lead(II) tellurite in P41 by DFT (PBE) → atomic volume 18.8 A^3/atom; vs experiment: PbTeO3 (C2/c): volume = 17.79 Å³/atom (diffraction)
CsZrBr3 in P-6m2 by r2SCAN+rVV10 → largest site-resolved magnetic moment 0.53 μB, μ_0M_s 0.00 T, energy of the lowest non-ferromagnetic order relative to the ferromagnetic state -5.4 meV per magnetic atom
Rb2K4SbP in R-3m by r2SCAN+rVV10 → bulk modulus 17 GPa, G-modulus 10 GPa, modulus of elasticity 25 GPa
orthorhombic calcium hafnium oxide in Pnma by DFT (PBE) → mass density 6.81 g/cm³, energy above the convex hull of competing phases -34 meV atom⁻¹, E_coh 6.88 eV per atom